Computed values

Q: What does PW91 give for rhombohedral Ti3VC2N2 (R-3m) (ε_[0001] = +1.6%, uniaxial)?
A: The mean density of states in a window of roughly ±0.2 eV centred on E_F is 0.410 states/eV per atom.

Task: estimate the DFT-PBE result for γ-zirconium monohydride (P42/mmc).
Answer: cell volume per atom 13.0 Å^3/atom
As measured, it has a volume of 13.01 Å³/atom (diffraction).

Q: What does DFT-PBEsol give for rhombohedral bismuth chromite (R32) (ε_[0001] = -3%, uniaxial) (remark: without LO-TO splitting)?
A: The highest-frequency Γ mode without LO–TO splitting is 612 cm^-1.

Task: estimate the DFT-PBE result for trigonal SnTiS4 (P3m1).
Answer: electron band mass 0.86 m₀

Q: What does GW (G₀W₀@PBE) give for rhombohedral ordered Cd0.5Zn0.5SiO3 (R3)?
A: The calculated smallest direct gap is 5.146 eV.

Task: estimate the DFT-PBE result for monoclinic LiPSe2 (Cc).
Answer: electron band mass 0.38 m₀

Task: estimate the RPBE result for wurtzite cuprous chloride (P63mc).
Answer: electron band mass 0.25 m₀
Measurements on CuCl (F-43m) find an electron mass of 0.5 m_e (quoted handbook value).

Q: What does SCAN give for rhombohedral ordered In0.5Ga0.5Sb0.5As0.5 (R3m)?
A: The mean density of states in a window of roughly ±0.2 eV centred on E_F is 0.107 states/eV per atom.

Q: What does LAK give for orthorhombic WSnS2Te2 (Imm2) (under biaxial strain of +1% in the (100) plane)?
A: The mean density of states in a window of roughly ±0.4 eV centred on E_F is 0.357 states/eV per atom.

Q: What does DFT (LDA) give for monoclinic gallium sesquisulfide (remark: doubtful: it includes the strain energy of another functional's geometry)?
A: The formation energy is -0.75 eV per atom.
In the lab, it shows a formation enthalpy of -516.3 kJ/mol, or -1.07 eV/atom (298 K).

Task: estimate the PET-OMat-S (machine-learned potential) result for tetragonal SnCSi14 (P-42m).
Answer: B_0 89 GPa

Q: What does SevenNet-0 (machine-learned potential) give for tetragonal PdAuAg6 (P4/mmm) (remark: without LO-TO splitting)?
A: The highest-frequency Γ mode without LO–TO splitting is 156 cm^-1.